Simulation summary

* Ce2Ni3BeSi4 (space group P-4m2): r2SCAN Fermi-level density of states 0.51 per eV per atom
* ScTiAl2 (space group P4/mmm, no. 123): r2SCAN CIELAB lightness L* 77, CIELAB a* (+ red, − green) 0.00, yellowness (b*) 4, chroma in the CIE L*a*b* colour space 4
* MgCd2O3 (space group Cmc21): r2SCAN shifted to the HSE06 gap calculated offset of the absorption onset above the band gap 0.02 eV, lowest photon energy with direct absorption coefficient α_dir ≥ 10 μm⁻¹ 2.90 eV, α at 589 nm (direct transitions only) 0.00 per μm, theoretical maximum power conversion efficiency of a 0.5 μm thick solar cell from direct absorption 16.4 %
* Sr3N2 (space group Ia-3, no. 206): r2SCAN average volume per atom 23.0 Å^3/atom
* SrIn2S4 (space group Cccm, no. 66): r2SCAN+rVV10 shear elastic modulus 22.0 GPa, elastic modulus 55.6 GPa, Poisson ratio (ν) 0.26, ρ 4.12 g/cm3, bulk modulus −V(∂P/∂V) 37.6 GPa, universal anisotropy index A^U 0.65
* Sc3AgS (space group Pnma, no. 62): r2SCAN average volume per atom 20.5 Å^3/atom
* Sr2IrNbO6 (space group Fm-3m, no. 225): r2SCAN CBM effective mass 0.42 mₑ
* Sr2Au4Ga3Al (space group P-4m2, no. 115): r2SCAN small-sphere absorption in water over the 400–700 nm range 22 μm²/μm³, small-sphere absorption in water over the 700–1350 nm range 5.1 μm²/μm³
* Y2PdGe3 (space group Fmmm, no. 69): r2SCAN reflectivity at 450 nm 48 %, reflectivity at 550 nm 51 %, reflectivity at 633 nm 50 %, reflectivity at 650 nm 50 %
* La2SnSi2 (space group Cmmm, no. 65): r2SCAN spectral width of the hyperbolic regime 0.00 eV, mean imaginary dielectric constant ε₂ due to interband transitions at wavelengths of 800 to 2500 nm 29
* Zr2TaAu (space group Pmmm, no. 47): r2SCAN E_f -0.25 eV/atom
* SrAg3Ge (space group P4/nmm, no. 129): r2SCAN occupation n_4d per Ag atom 9.8, band center ε_4d − EF of occupied Ag states -5.23 eV, occupation n_4s per Ge atom 1.6, band center ε_4s − EF of occupied Ge states -8.86 eV, occupation n_4p per Ge atom 3.7, band center ε_4p − EF of occupied Ge states -2.81 eV
* cubic Sr2CaWO6: HSE06 calculated Eg (direct) 4.34 eV, calculated Eg (with SOC) 4.26 eV, calculated smallest direct gap including spin–orbit coupling (SOC) 4.32 eV [lab value: Sr2CaWO6 (double perovskite, P21/c): band gap 3.51 eV (powder, optical gap quoted from earlier work)]
* VWTe4 (space group Cm, no. 8): r2SCAN+rVV10 shear elastic modulus 24.5 GPa, elastic modulus 62.3 GPa, Poisson ratio (ν) 0.27, ρ 8.25 g/cm3, bulk modulus −V(∂P/∂V) 39.6 GPa, universal anisotropy index A^U 5.6
* CrTi2F9 (space group C2, no. 5): r2SCAN+U Ti quadrupolar coupling constant CQ (absolute value) 41.8 MHz, highest nuclear quadrupole resonance frequency of titanium 8.89 MHz
* Ba2SrPt2 (space group C2/m, no. 12): r2SCAN unscreened free-carrier plasma energy ħω_p 2.55 eV, minimum principal-axis bare plasma energy ħω_p,min 2.20 eV, energy of the lowest plasmon mode 6.69 eV, αs (opaque sample) 57 %, VLT (10 nm film) 43 %, spectral width of the hyperbolic regime 0.00 eV